Calculated properties

Compound, Symmetry, System, measured, Method, Remark, Result
Sb3AsS6, -, "Se atom occupying a S lattice site (Se_S) (site 4 of 6) in a sheet, 1/18 substitution", -, GGA-PBEsol, -, calculated largest spacing between adjacent energy levels near the Fermi level 0.892 eV; calculated E_gap (HOMO-LUMO) 0.892 eV
sodalite-type Al6Ca4O13, -, "Cu atom occupying an Al lattice site (Cu_Al), 1/12 substitution", -, HSE, -, calculated largest spacing between adjacent energy levels near the Fermi level 3.187 eV; calculated E_gap (HOMO-LUMO) 3.187 eV
SiGe, P-4m2, "Sn substituting for Ge (next to 2 Ge and 2 Si), 1 in 32", "Si0.5Ge0.5 (alloy, amorphous): optical gap = 1.45 eV (film, hydrogenated a-Si,Ge:H, about 50 at.% Ge, glow discharge, Tauc plot)", HISS, -, calculated largest spacing between adjacent energy levels near the Fermi level 1.157 eV; calculated E_gap (HOMO-LUMO) 1.157 eV
Cs2AgFeCl6, Fm-3m, -, band gap = 1.55 eV, r²SCAN, not the ground state, calculated largest spacing between adjacent energy levels near the Fermi level 0.706 eV; calculated E_gap (HOMO-LUMO) 0.706 eV
CsP2H3O6, P-1, -, -, HSE, -, calculated largest spacing between adjacent energy levels near the Fermi level 7.084 eV; calculated E_gap (HOMO-LUMO) 7.084 eV
LuY2LaO6, R3, "Zr atom occupying an Y lattice site (Zr_Y) (site 1 of 2), 1/6 substitution", -, B3LYP, -, calculated largest spacing between adjacent energy levels near the Fermi level 5.095 eV; total magnetic moment per cell 1 μ_B; max. atomic spin moment ms 0.255 μ_B
PtCoSr3O6, R-3c, "Al atom occupying a Co lattice site (Al_Co), 1/4 substitution", -, GGA-PBEsol, "doubtful: the run may have ended in a false, metastable or unconverged electronic or spin state", calculated largest spacing between adjacent energy levels near the Fermi level 0.885 eV; calculated E_gap (HOMO-LUMO) 0.000 eV
CdAg4Ge2S7, Cc, "Te atom occupying a S lattice site (Te_S) (site 6 of 7), 1/14 substitution", -, HSE, -, calculated largest spacing between adjacent energy levels near the Fermi level 1.766 eV; calculated E_gap (HOMO-LUMO) 1.766 eV
RbFrSb3, Fmmm, "neutral missing Rb atom (v_Rb), supercell size: 30 atoms", -, HSE, -, calculated largest spacing between adjacent energy levels near the Fermi level 0.453 eV; calculated E_gap (HOMO-LUMO) 0.000 eV
hafnon (HfSiO4), -, "Re atom occupying a Si lattice site (Re_Si), Re doping level: 12.5%", undoped HfSiO4 (amorphous): band gap = 6.0 eV, r2SCANh, "doubtful: the run may have ended in a false, metastable or unconverged electronic or spin state", calculated largest spacing between adjacent energy levels near the Fermi level 2.641 eV; calculated E_gap (HOMO-LUMO) 1.249 eV; total magnetic moment per cell 1 μ_B; max. atomic spin moment ms 0.467 μ_B
SrSnO3, Imma, "Ba substituting for Sr, 12.5% Ba", undoped SrSnO3 (Pnma): band gap = 4.0 eV (approximate value), GGA-PBEsol, -, calculated largest spacing between adjacent energy levels near the Fermi level 1.739 eV; calculated E_gap (HOMO-LUMO) 1.739 eV
KInBr3, P-3, "Ga substituting for In (site 2 of 2), 1 in 8", -, HSE, -, calculated largest spacing between adjacent energy levels near the Fermi level 3.459 eV; calculated E_gap (HOMO-LUMO) 3.459 eV
chalcopyrite CuAlS2, I-42d, -, band gap = 3.5 eV (optical absorption and thermoreflectance), DFT-LDA, -, calculated largest spacing between adjacent energy levels near the Fermi level 1.613 eV; calculated E_gap (HOMO-LUMO) 1.613 eV
Bi2Sr2O5, Pnma, -, -, HSE, -, calculated largest spacing between adjacent energy levels near the Fermi level 3.269 eV; calculated E_gap (HOMO-LUMO) 3.269 eV
K2FrF3, P-3m1, "Cl atom occupying a F lattice site (Cl_F) (next to 6 K), Cl doping level: 3.7%", -, HSE12s, -, calculated largest spacing between adjacent energy levels near the Fermi level 6.724 eV; calculated E_gap (HOMO-LUMO) 6.724 eV
ordered Mg0.75Zn0.25Se, P-43m, -, -, GGA-PBEsol, -, calculated largest spacing between adjacent energy levels near the Fermi level 2.081 eV; calculated E_gap (HOMO-LUMO) 2.081 eV
GaCoB2O6, R-3, "neutral missing B atom (v_B), supercell size: 40 atoms", -, N12, "doubtful: the moment doesn't fit the electron count, so bands are partly filled on this k-mesh", calculated largest spacing between adjacent energy levels near the Fermi level 0.207 eV; calculated E_gap (HOMO-LUMO) 0.000 eV
VIn2ZnO6, P1, "N atom occupying an O lattice site (N_O) (site 3 of 6), 1/18 substitution", -, GGA-PBEsol, doubtful, calculated largest spacing between adjacent energy levels near the Fermi level 1.614 eV
YFBr2, -, "neutral missing Y atom (v_Y) in a sheet, supercell size: 36 atoms", -, HSE12s, "doubtful: the run may have ended in a false, metastable or unconverged electronic or spin state", calculated largest spacing between adjacent energy levels near the Fermi level 1.974 eV; calculated E_gap (HOMO-LUMO) 1.835 eV; max. atomic spin moment ms 0.188 μ_B
cubic BaSnO3, Pm-3m, "Co substituting for Sn, 1 in 8", "undoped BaSnO3 (perovskite, Pm-3m): band gap = 3.1 eV", r²SCAN, -, calculated largest spacing between adjacent energy levels near the Fermi level 1.111 eV; calculated E_gap (HOMO-LUMO) 0.588 eV
In2GeSiO7, Cm, "Ti atom occupying an In lattice site (Ti_In), 1/6 substitution", -, DD-r2SCANH, -, calculated largest spacing between adjacent energy levels near the Fermi level 3.153 eV; calculated E_gap (HOMO-LUMO) 2.905 eV; total magnetic moment per cell 1 μ_B; max. atomic spin moment ms 0.742 μ_B
Al2CS, P-4m2, "Sn atom occupying an Al lattice site (Sn_Al), 1/16 substitution", -, HSE, "doubtful: the k-mesh, or the interpolation on it, may be too coarse", calculated largest spacing between adjacent energy levels near the Fermi level 0.970 eV
Cs3H2F, P-3m1, "neutral missing H atom (v_H), supercell size: 24 atoms", -, DD-RSH-CAM, -, calculated largest spacing between adjacent energy levels near the Fermi level 3.018 eV; calculated E_gap (HOMO-LUMO) 2.298 eV; total magnetic moment per cell 1 μ_B; max. atomic spin moment ms 0.022 μ_B
Al2GaBAs4, R3m, -, -, HSE, -, calculated largest spacing between adjacent energy levels near the Fermi level 0.949 eV; calculated E_gap (HOMO-LUMO) 0.949 eV
Cd6Pb2Se5Te3, P1, "neutral missing Te atom (v_Te) (site 3 of 3), supercell size: 32 atoms", -, DFT-LDA, -, calculated largest spacing between adjacent energy levels near the Fermi level 0.854 eV; calculated E_gap (HOMO-LUMO) 0.854 eV
Ba3MgTaNbO9, P3m1, "neutral Ba vacancy (site 1 of 3), 30-atom cell", -, r2SCAN+D3(BJ), -, calculated largest spacing between adjacent energy levels near the Fermi level 3.250 eV; calculated E_gap (HOMO-LUMO) 0.000 eV
Al3B3N5P, Cm, -, -, GW (G₀W₀@HSE06), doubtful: a reported test of magnetic order or of stability may not show what is said of it, calculated largest spacing between adjacent energy levels near the Fermi level 3.321 eV; calculated E_gap (HOMO-LUMO) 3.321 eV
Zn2Hg2S3Te, Pm, -, -, HSE, -, calculated largest spacing between adjacent energy levels near the Fermi level 0.358 eV; calculated E_gap (HOMO-LUMO) 0.358 eV
V3SrO7, Pmmn, "Mn atom occupying a vanadium lattice site (Mn_V) (10-fold site), 1/12 substitution", -, r²SCAN, -, calculated largest spacing between adjacent energy levels near the Fermi level 1.053 eV; calculated E_gap (HOMO-LUMO) 1.053 eV
Zn4Cd2S3Te3, P3m1, "Hg atom occupying a Cd lattice site (Hg_Cd) (next to 3 S and 1 Te), 1/8 substitution", -, HSE, -, calculated largest spacing between adjacent energy levels near the Fermi level 0.740 eV; calculated E_gap (HOMO-LUMO) 0.740 eV
Rb5AgSb2, R-3m, -, -, r2SCANh, -, calculated largest spacing between adjacent energy levels near the Fermi level 1.500 eV; calculated E_gap (HOMO-LUMO) 1.500 eV
Si15C, Cmm2, "neutral interstitial C (C_i), supercell size: 32 atoms", -, MS0, -, calculated largest spacing between adjacent energy levels near the Fermi level 0.478 eV; calculated E_gap (HOMO-LUMO) 0.478 eV